Computed values

Crystal	Symmetry	Case	Method	Remark	Result	measured
KI (potassium iodide)	P63/mmc	pressure: 2 GPa	MACE-MPA-0 (machine-learned potential)	without LO-TO splitting	highest zone-center phonon 151 cm⁻¹	KI (Fm-3m): highest zone-centre phonon 101 cm⁻¹ (film, far-infrared transmission)
As5 In8 Sb3	Pm	-	GGA-PBE	-	lattice constant a 9.016 Å; lattice constant b 4.498 Å; lattice constant c 12.69 Å; density 5.350 g/cm³; mean distance to the nearest neighbour 2.715 Å; β of the conventional cell 90.04 °	-
Nb1 Si8 Ti2 V1	C222	[010]–[100] shear strain: +2.25%	GGA-PBE	-	density of states within about 0.4 eV of the Fermi level 0.315 states/eV per atom	-
As4 Mg7 Mn1	P-42m	pressure: 2 GPa	GGA-PBE	-	lattice constant a 6.223 Å; lattice constant c 6.808 Å; density 3.305 g/cm³; mean distance to the nearest neighbour 2.602 Å; shortest distance from Mn to its first shell of neighbours 2.463 Å; longest distance from Mn to its first shell of neighbours 2.463 Å	-
Li2TiTeO6	Pmm2	-	CHGNet 0.3.0 (machine-learned potential)	-	shear modulus (Hill average) 45.29 GPa; Young's modulus (Hill average) 116.7 GPa; Poisson's ratio (Hill average) 0.288; longitudinal speed of sound in a polycrystal 6.206 km/s; transverse speed of sound in a polycrystal 3.387 km/s; elastic Debye temperature 491.2 K	-
Al2 In3 P5	I-4m2	(001) biaxial strain, ε = -2%	GGA-PBEsol	-	lattice constant a 3.958 Å; lattice constant c 29.18 Å; density 4.020 g/cm³; mean distance to the nearest neighbour 2.443 Å; shortest distance from P to its first shell of neighbours 2.375 Å; longest distance from P to its first shell of neighbours 2.520 Å	-
Hf1 Nb1 O8 Zr2	Pmm2	(001) biaxial strain, ε = +2.4%	WC	doubtful: the average over energy may be far from the value at the Fermi level itself, and can even change the other way	density of states within about 0.4 eV of the Fermi level 0.251 states/eV per atom	-
Ge5 Si4 Sn1	R3m	+2% (11-20) biaxial strain, out-of-plane dimension fixed	GGA-PBE	doubtful: the k-mesh, or the interpolation on it, may be too coarse	density of states within about 0.2 eV of the Fermi level 0.064 states/eV per atom	-